Simulation summary

At the PBE+U level, monoclinic V7FeAg4O16 in Pm, monoclinic shows a magnetization M of 0.54 μB per atom.
At the DFT-LDA level, tetragonal Sr2TiMnO6 in P4/mmm, tetragonal ([100] axis strained uniaxially by -1%) (remark: not the ground state) shows a unit-cell parameter c of 7.584 Å, a calculated density of 5.668 g/cm3, an average nearest-neighbor distance of 2.032 Å, a minimum first-shell distance around Ti of 1.889 Å, a longest Ti–X distance (X = first-shell neighbor) of 1.944 Å and an average lateral strain of 0.239 %.
According to DFT (PBEsol), InGaS3 in R3c has a stiffness matrix element C13 of 49.29 GPa, a stiffness matrix element C33 of 123.1 GPa, a stiffness matrix element C44 of 16.26 GPa, a ν (Hill average) of 0.366, a longitudinal wave velocity of the polycrystalline aggregate of 4.951 km s⁻¹ and a transverse acoustic velocity v_T in polycrystalline form of 2.279 km s⁻¹.
According to EAM (force field), Cu in Fm-3m (-3% biaxial strain in the (110) plane) has a mean atomic volume of 11.6 Å^3/atom. Experiment gives unstrained Cu (Fm-3m) a volume of 11.81 Å³/atom (diffraction).
At the DFT (PBE) level, trigonal HfSi7C8 in P3m1, trigonal shows a calculated density of 4.381 g/cm3, an average nearest-neighbor distance of 1.914 Å, a cell length a of 3.147 Å, a unit-cell parameter c of 20.82 Å and a mean Hf-site bond distance (CN = 4) of 2.105 Å.
According to SevenNet-l3i5 (machine-learned potential), rhombohedral La2PbZrO6 in R-3, rhombohedral (remark: without LO-TO splitting) has a highest optical phonon frequency at Γ of 611 1/cm.
At the PBE0@PBE level, K3B2Nb3O12 in P31m (+0.8% biaxial strain in the (0001) plane) shows a computed E_g^dir of 4.909 eV.
At the PET-OMAD-S (machine-learned potential) level, orthorhombic Ta2MoSe8 in Cmmm, orthorhombic (remark: without LO-TO splitting) shows a highest optical phonon frequency at Γ of 323 1/cm.
According to MACE-MPA-0 (machine-learned potential), trigonal Ba3ZrTi2O9 in P-3m1, trigonal has a bulk modulus K of 157 GPa.
At the DFT (PBEsol) level, MoV4C5 in R-3m (at 8 GPa) shows a mean atomic volume of 8.8 Å^3/atom.
At the r2SCAN meta-GGA level, tetragonal ordered Ba0.5Ca0.5TiO3 in P4/mmm, tetragonal shows a computed band gap of 2.39 eV.
According to DFT (PBEsol), a 2D form of ordered Sb2S1.5Se0.5Te (in-plane uniaxial ε = -2.4%, ⊥ shortest lattice translation) has an in-plane transverse strain of 0.673 %.
According to GW (G0W0 from PBE), trigonal YLuO3 in P3m1, trigonal (remark: doubtful: the result may have an error that comes from the set-up or the analysis) has a computed E_g^dir of 4.436 eV.
At the rev-vdW-DF2 level, orthorhombic ordered In0.5Al0.5P0.75Sb0.25 in Amm2, orthorhombic (atomic ordering with Ima2 symmetry) shows an electron effective mass m* of 0.09 m_e.
According to r2SCAN meta-GGA, tetragonal IrO2 (iridium oxide) in P42/mnm, tetragonal ([001] axis strained uniaxially by -1%) has a mean atomic volume of 10.6 Å^3/atom. Measurements on unstrained IrO2 (P42/mnm) find a volume of 10.68 Å³/atom (diffraction).
According to AM05, trigonal ordered Mg0.25Zn0.75Se0.5Te0.5 in P3m1, trigonal (+2.4% equibiaxial strain in (0001), other strain components zero) has an electron effective mass m* of 0.13 m_e.
According to DFT (PBE), TiO2 in P6222 (remark: without LO-TO splitting) has a highest optical phonon frequency at Γ of 953 1/cm. When TiO2 (rutile, P42/mnm) is measured, the highest zone-centre phonon is 826 cm⁻¹ (B2g, highest Raman-active mode).
According to rev-vdW-DF2, orthorhombic ordered W0.25Mo0.75O2 in Pmm2, orthorhombic has a mean atomic volume of 11.5 Å^3/atom.
According to rVV10, trigonal TaReSe3Te in P3m1, trigonal has a calculated density of 8.772 g/cm3, an average nearest-neighbor distance of 2.626 Å, a cell length a of 3.521 Å, a unit-cell parameter c of 12.90 Å and a mean Re-site bond distance (CN = 6) of 2.644 Å.
According to DFT (PBEsol), VTaSe4 in P-6m2 (-0.8% biaxial strain in the (0001) plane) has a density of states within about 0.2 eV of the Fermi energy of 0.634 states/eV per atom, a spin polarization near E_F of -19.50 % and a highest spin moment of any atom of 1.048 Bohr magnetons.
At the r2SCAN meta-GGA level, cubic Cu2S (copper(I) sulfide) in Pn-3m, cubic ((001) plane strained biaxially by +3%) shows a mean atomic volume of 19.7 Å^3/atom. In the lab, unstrained Cu2S (P43212) shows a volume of 15.02 Å³/atom (diffraction).
At the revPBE level, a 2D form of ordered In0.5Ga0.5S (lattice fixed to that of InGaSe2) shows an electron affinity of 4.98 eV.
According to PET-OMat-S (machine-learned potential), orthorhombic TaNbV in Imma, orthorhombic has a Voigt–Reuss–Hill shear modulus of 44.14 GPa and a Young's modulus (Voigt–Reuss–Hill average) of 122.3 GPa.
At the rev-vdW-DF2 level, monoclinic ordered MoS0.5SeTe0.5 in Pm, monoclinic ([010] axis strained uniaxially by -2%) shows a mean atomic volume of 20.9 Å^3/atom.
According to TPSS, InBP2 in R3m (at 4.5 GPa) has a density of states at the Fermi energy of 0.171 states/eV per atom and an average Fermi velocity of 4.679 10⁵ m/s.
At the DFT (PBEsol) level, a sheet of HfMoSe2Te2 shows a density of states within about 0.2 eV of the Fermi energy of 0.623 states/eV per atom.
At the DFT (PBEsol) level, orthorhombic CoCuSi2 in Pmc21, orthorhombic (+2.25% equibiaxial strain in (001), other strain components zero) shows a density of states within about 0.2 eV of the Fermi energy of 0.332 states/eV per atom and a mean biaxial stress (tension positive) of 7.032 GPa.
According to rev-vdW-DF2, a sheet of WMoS2Se2 (+3.2% uniaxial strain along a shortest lattice vector) has an electron affinity of 4.24 eV.
According to rev-vdW-DF2, T-phase bismuth ferrite has a mean atomic volume of 13.1 Å^3/atom. Experimentally, BiFeO3 (R3c) has a volume of 12.48 Å³/atom (diffraction).
At the DFT (PBEsol) level, monoclinic HfTa2C3 in P2/m, monoclinic shows a density of states within about 0.4 eV of the Fermi energy of 0.279 states/eV per atom.
At the DFT (PBE) level, orthorhombic Ba2Hf2O5S in Pmm2, orthorhombic (lattice fixed to that of Ba2Ti2O5S) shows an average nearest-neighbor distance of 2.202 Å and a d_avg (Hf site to first-shell neighbours) of 1.977 Å.
At the r²SCAN+D3(BJ) level, monoclinic InAlGaN3 in Cm, monoclinic shows a computed E_g^dir of 1.611 eV.